First-principles data

We ran DFT-r2SCAN on the (131) surface of YNiGe2 (space group Cmcm) and found that its adsorption energy of the undissociated H2 molecule with the r²SCAN meta-GGA is -0.40 eV. When V2PdO6 (space group P4_2/mnm, tetragonal) is calculated with r2SCAN+U+rVV10, the average volume per atom is 10.0 Å³ per atom. We ran r2SCAN+rVV10 on a neutral Sb vacancy in AgSbBr4 (space group C2/c) (Sb-rich) and found that its formation energy is 3.38 eV. Experimentally, ZrO2 (Fm-3m) has a volume of 11.34 Å³/atom (diffraction). We ran DFT-HSE06 on cubic ZrO2 (space group Fm-3m) and found that its average volume per atom is 10.9 Å³ per atom. We ran DFT-r2SCAN on Sn2Hf5N3 (space group R-3m, rhombohedral) and found that its ΔH_f is -1.25 eV atom⁻¹. Experiment gives MgS (Fm-3m) a volume of 17.61 Å³/atom (diffraction). We ran DFT-PBEsol on rocksalt magnesium sulfide (space group Fm-3m, cubic) and found that its average volume per atom is 17.4 Å³ per atom. When MnP-type vanadium arsenide (space group Pnma, orthorhombic) (ISPIN = 1) is calculated with r2SCAN+rVV10, the average volume per atom is 15.0 Å³ per atom. We ran DFT-r2SCAN on Ca4CoO6 (space group R-3c) (remark: the magnetic order is undecided) and found that its magnetic moment is 0.09 μB per atom. We ran the study of a defect (r2SCAN+rVV10, against HSE06's band edges) on Li on Rh's site in RhSe2Cl7 (space group P21/c) and found that its defect formation energy at mid-gap under the most favorable growth conditions is 1.09 eV. When Ti3Tc2Zn (space group P4/mmm) is calculated with r2SCAN+rVV10, the ΔH_f is -0.49 eV atom⁻¹. We ran DFT-HSE06 on monoclinic MoY2O6 and found that its magnetic moment is 0.00 μB per atom. When a (311) slab of InGd3Si (space group Cmmm, orthorhombic) is calculated with DFT-r2SCAN, the work function is 3.23 eV. When a (101) slab of orthorhombic polyethylene (CH2) is calculated with the study of adsorption in HSE06 (starting from r2SCAN+rVV10's structures), the E_ads of CO (HSE06) is -0.07 eV. We ran r2SCAN+U on Fe11Mn13O32 (space group P-1, triclinic) and found that its calculated E_gap is 0.65 eV. When TlSbO3 (space group R-3, rhombohedral) is calculated with DFT-r2SCAN, the density is 6.79 g/cm^3, the energy relative to competing phases is -101 meV atom⁻¹ and the E_coh is 4.03 eV atom⁻¹. We ran r2SCAN+rVV10 on GaInCu2S4 (space group I-42m, tetragonal) and found that its density is 4.66 g/cm^3, its energy relative to competing phases is 3 meV atom⁻¹ and its E_coh is 3.95 eV atom⁻¹.